Within optB88-vdW, AlBP2 [#160] is found to have a volume of 16.6 Å³ per atom.
Within MACE-MPA-0 (machine-learned potential), Pd2InAl3 [Fmm2] is found to have a volume of 17.2 Å³ per atom.
cubic BaSnO3 was studied in DFT-PBEsol, where its volume equals 14.0 Å³ per atom. Measurements on it find a volume of 13.87 Å³/atom (diffraction).
Within PET-OMAD-S (machine-learned potential), WMo3C4 [P63/mmc] (-2.4% biaxial strain in the (0001) plane) is found to have a volume of 9.9 Å³ per atom.
Within PET-MAD-S 1.6 (machine-learned potential), Pd3Ag3Sn2 [Pmm2] (-0.8% biaxial strain in the (100) plane) is found to have a volume of 17.2 Å³ per atom.
TaVSe5 [#107] (at 4 GPa) was studied in DFT-PBE, where its volume equals 33.9 Å³ per atom.
GaAs was studied in DFT-PBE, where its volume equals 24.0 Å³ per atom. When GaAs (F-43m) is measured, the volume is 22.59 Å³/atom (diffraction).
Within PET-OMat-S (machine-learned potential), Hf2Ti3CN4 [C2/m] (+2% biaxial strain in the (100) plane) is found to have a volume of 11.0 Å³ per atom.
AuTe2I [#51] (-3% biaxial strain in the (010) plane) was studied in DFT-r2SCAN, where its volume equals 30.5 Å³ per atom. Experiment gives unstrained AuTe2I (Pmma) a volume of 30.24 Å³/atom (diffraction).
Within DFT-PBE, CdSiN2 [#156] is found to have a volume of 12.5 Å³ per atom.
NbMo3Te8 [#187] was studied in rev-vdW-DF2, where its volume equals 25.6 Å³ per atom.
Within DFT (LDA), ZnSiN2 [#160] (at 5 GPa) is found to have a volume of 10.0 Å³ per atom.
Within DFT-PBEsol, ZrPt2NiSi4 [#6] is found to have a volume of 15.2 Å³ per atom.
Ta3VO10 [#6] was studied in DFT (LDA), where its volume equals 13.0 Å³ per atom.
Within DFT-PBE, HfZrSe4 [I-4m2] (at 4.5 GPa) is found to have a volume of 24.2 Å³ per atom.
Within PBE+D3, Cu2PbSnTe4 [I-4] (+1.6% biaxial strain in the (100) plane) is found to have a volume of 33.2 Å³ per atom.